Within HSE06@PBE, ordered Cd0.25Zn0.75S (P3m1, no. 156) is found to have a calculated band gap of 2.51 eV. Experimentally, Cd0.25Zn0.75S (alloy, P63mc) has a band gap of 3.2 eV (film, optical absorption).
The (0001) face of beta-trisilicon tetranitride (5.8 Å thick film) was studied in PBE0@PBE, where its calculated band gap equals 4.48 eV. Experiment gives bulk Si3N4 (amorphous) a band gap of 5.0 eV (stoichiometric).
Within DFT-PBEsol, Mg6CdHgF16 (C2/m) is found to have a calculated band gap of 3.32 eV.
Within DFT-HSE06, corundum-type indium sesquioxide (R-3c, no. 167) is found to have a calculated band gap of 2.43 eV. When it is measured, the optical gap is 3.7 eV (corundum (α)).
A sheet of Tl2O (R-3m) (2 layers) was studied in PBE+D3(BJ), where its calculated band gap equals 0.97 eV.
Within HSEsol, delafossite silver aluminium oxide (R-3m, no. 166) is found to have a calculated band gap of 2.87 eV. Measurements on it find a band gap of 3.2 eV (3-layer polytype, powder, diffuse reflectance).
Within HSE06@PBE, the (11-20) surface of LiSbTe2 (P-3m1) (8.5 Å film) is found to have a calculated band gap of 0.98 eV.
Within PBE0@PBE, the (001) surface of rutile SnO2 (P42/mnm) (8.0 Å film) is found to have a calculated band gap of 2.89 eV. Experiment gives bulk SnO2 (P42/mnm) a band gap of 3.6 eV (300 K, optical).
Within PBE+D3(BJ), wurtzite AlN (P63mc) is found to have a calculated band gap of 4.17 eV. As measured, it has a band gap of 6.0 eV (direct).
In2Al2PAs3 (Pmm2, no. 25) was studied in DFT-PBEsol, where its calculated band gap equals 0.83 eV.
Within HSE06@PBE, an atomically thin sheet of In4Ga2TeSe5 (Cm, no. 8) (1L nanosheet) is found to have a calculated band gap of 1.83 eV.
The (10-10) face of gallium(III) fluoride (R-3c, no. 167) (4.3 Å thick film) was studied in HSE06@PBE, where its calculated band gap equals 6.60 eV. When bulk GaF3 (R-3c) is measured, the band gap is 9.8 eV.